First-principles data

Crystal & Symmetry & System & expt. & Method & Result \\
\hline
Pt₂Au₃ & #166 & -2% biaxial strain in the (0001) plane & - & r²SCAN & lowest optical phonon at the zone centre (negative if imaginary) 23.22 cm⁻¹ \\
NbTiAl & Imma & on the lattice of NbVAl & - & LDA (VWN) & density of states within about 0.2 eV of the Fermi level 0.931 states/eV per atom \\
monoclinic ZrO2 & P21/c & - & - & r²SCAN & shortest distance from Zr to another atom 2.056 Å \\
SrS₂ & #140 & at 1.5 GPa & SrS2 (C2/c): band gap 2.47 eV (nanostructure, diffuse reflectance) & HSE06 & computed band gap 2.36 eV \\
Nb₄CN & #119 & - & - & WC & computed band gap 0.00 eV \\
Ti2NbAl9 & Fmmm & - & - & PBEsol & phonon-limited resistivity at 300 K 15.6 μΩ cm \\
ordered Mg₀.₂₅Zn₀.₂₅Cd₀.₅S₀.₇₅Se₀.₂₅ & #8 & - & - & vdW-DF-C09 & mean electron mass 0.15 m_e \\
InGa3NAs3 & Cm & - & - & PBEsol & energy of formation -0.12 eV/atom \\